| Compound | Symmetry | Functional | Remark | Result | lab value |
|---|---|---|---|---|---|
| MnBi<sub>2</sub>Te<sub>4</sub> | R-3m | PBE+D3 | D3 may have made this false | formation energy -0.21 eV per atom | - |
| Ag<sub>2</sub>Lu | I4/mmm | HSE06 | - | formation energy -0.31 eV per atom | - |
| Heusler MnRu<sub>2</sub>Ge | - | PBEsol | - | volume 13.0 Å³ per atom | - |
| PtAs<sub>2</sub> | Pa-3 | revPBE | - | bulk modulus 130 GPa | bulk modulus 220 GPa (high-pressure equation of state) |
| Nb<sub>3</sub>Se<sub>5</sub>Cl<sub>7</sub> | P2<sub>1</sub>/m | r2SCAN+D4 | - | volume 25.5 Å³ per atom | volume 24.81 Å³/atom (diffraction) |
| hcp Os | - | PBE0 | - | Debye temperature 507 K | Debye temperature 500 K (low-temperature value) |
| rock-salt RbBr | Fm-3m | B3LYP | - | isotropic shear modulus 6.49 GPa; isotropic Young's modulus 16.4 GPa; isotropic Poisson's ratio 0.264; elastic constant C11 26.2 GPa; elastic constant C12 4.3 GPa; elastic constant C13 4.3 GPa | shear modulus 6.5 GPa (298 K, Hill average of single-crystal elastic constants, ultrasonic), Young's modulus 16.71 GPa (NaCl structure, polycrystal, 298 K, Voigt-Reuss-Hill average of single-crystal constants, from single-crystal elastic constants), Poisson's ratio 0.298 (isotropic average of measured elastic constants), C11 31.7 GPa (rock-salt, single crystal, 300 K), C12 5 GPa (295 K) |
| CuB2O4 | I-42d | PBE0 | - | calculated band gap 4.57 eV | optical gap 3.8 eV (onset of charge-transfer absorption; weaker crystal-field absorption at 1.35-2.5 eV) |
| Ni<sub>2</sub>Si | Pnma | PBE | - | formation energy -0.55 eV per atom | formation enthalpy -132 kJ/mol (anti-PbCl2 type, low-temperature form, 298 K) |
| spinel Fe<sub>2</sub>CdO<sub>4</sub> | Fd-3m | optB86b-vdW | - | lattice constant a 8.707 Å | a = 8.69 Å (cF56) |
| Na<sub>3</sub>Si<sub>17</sub> | Fd-3m | LDA | - | volume 19.4 Å³ per atom | - |
| kyawthuite (BiSbO4) | C2/c | PBE | - | electronic permittivity 5.54 | - |